Simulation summary

## ordered Sn0.125Si0.375Ge0.5 (space group P3m1, trigonal), biaxial ε_∥ = -0.5%, (11-20) plane
PBEsol results
volume: 23 A^3/atom

## Ti3Ta3Ru4Cu2 (space group P-3m1, trigonal), (0001) biaxial strain, ε_∥ = +2.4%, ε_⊥ = 0
r2SCAN results
average distance from each atom to its closest neighbor: 2.678 Å
shortest Ti–neighbor distance in the first coordination shell: 2.653 Å
longest Ti–X distance (X = first-shell neighbor): 3.173 Å

## Cd3Be3S4Se2 (space group P3m1, trigonal)
PBE results
calculated E_g: 0.9 eV

## InAsS4, two-dimensional crystal, both in-plane lattice constants changed by +4%
revPBE results
vacuum work function: 6.3 eV

## Cu2InAlSe4 (space group I-4, tetragonal)
PBEsol results
cell parameter a: 5.656 Å
lattice parameter c: 11.31 Å
crystallographic density D_x: 5.368 g/cm³
average distance from each atom to its closest neighbor: 2.420 Å

## Ge4SSe2Te (space group Pm, monoclinic), -1.5% [100] uniaxial strain
r2SCAN+rVV10 results
cell parameter a: 4.501 Å
unit cell dimension b: 3.868 Å
lattice parameter c: 11.09 Å
crystallographic density D_x: 5.232 g/cm³
average distance from each atom to its closest neighbor: 2.524 Å
shortest Se–neighbor distance in the first coordination shell: 2.547 Å

## WMoSi2C4 (space group P3m1), P3m1 order with 10% unlike pairs
SevenNet-l3i5 (machine-learned potential) results
volume: 12 A^3/atom

## Ta2MoS5Se, two-dimensional crystal
PET-MAD-S 1.6 (machine-learned potential) results
ΔE_f: -1.1 eV/atom

## zinc-blende cadmium sulfide (space group F-43m, cubic), +1.5% [001] uniaxial strain
r2SCAN results
elastic strain energy: 0.422 meV/atom
uniaxial stress (+ tensile, − compressive): 0.412 GPa

## Ti3V3C4Si2 (space group P3m1, trigonal)
LDA results
calculated E_g: 0.0 eV

## Cs3Rb5MnO6 (space group Cc, monoclinic)
PBE+U results
largest atomic spin magnetic moment: 3.010 Bohr magnetons

## SiO2 (space group C2), -1.5% biaxial strain in the (001) plane
PBE results
elastic strain energy: 3.125 meV/atom
half-trace of the in-plane stress tensor (compression negative): -1.721 GPa

## AgCrVO5 (space group Pmn2_1, orthorhombic)
PBE+U results
largest atomic spin magnetic moment: 2.150 Bohr magnetons

## Ba2SnTiO6 (space group Fm-3m, cubic)
PBEsol results
remark: doubtful: it includes the strain energy of another functional's geometry
ΔE_f: -2.8 eV/atom

## W2Cu (space group Fm-3m, cubic), constrained to the W2Ni lattice
PBEsol results
average distance from each atom to its closest neighbor: 2.474 Å
mean Cu-site bond distance (CN = 8): 2.474 Å

## BaTiO3 (space group Pm-3m), on the lattice of SrTiO3
PBEsol results
lowest q = 0 optical phonon frequency ν_opt (minus sign if imaginary): 101.4 1/cm
mean high-frequency relative permittivity: 6.701
experiment: unstrained BaTiO3 (tetragonal perovskite, P4mm): electronic permittivity 5.3 (single crystal, ellipsometry)